Calculated properties

When CdMgSSe [P3m1] is calculated with GGA-PBE, the mass per unit volume is 3.919 g/cm^3, the mean nearest-neighbor separation is 2.551 Å, the lattice parameter along the a axis is 4.206 Å, the lattice constant c is 6.854 Å and the mean bond length between the Mg site and its 4 nearest neighbours is 2.540 Å.
We ran r²SCAN on Pb3ZrSn2O9 [Pmm2] (-0.5% biaxial strain in the (001) plane) and found that its me* is 0.41 m_e.
We ran PET-OMat-S (machine-learned potential) on 3C-silicon carbide (-0.5% biaxial strain in the (111) plane) and found that its V/N is 10.4 Å³ per atom. In experiments on unstrained SiC (F-43m), the volume is 10.35 Å³/atom (diffraction).
We ran GGA-PBE on ZrNiSb [Pnma] and found that its V/N is 18.0 Å³ per atom.
We ran optB86b-vdW on a sheet of WMoTe4 (+0.5% biaxial strain in its plane) and found that its CBM depth below vacuum is 3.90 eV.
We ran PBE+U on Pb2MnNiO5 [Ima2] and found that its highest spin moment of any atom is 3.830 μB.
We ran DFT-LDA on WTiS3Se [P3m1] (at 6 GPa) and found that its density of states N(E) averaged over approximately EF ± 0.2 eV is 0.300 states/eV per atom.
We ran r2SCAN+rVV10 on Fe4Co3Mn [Im-3m] and found that its V/N is 11.4 Å³ per atom.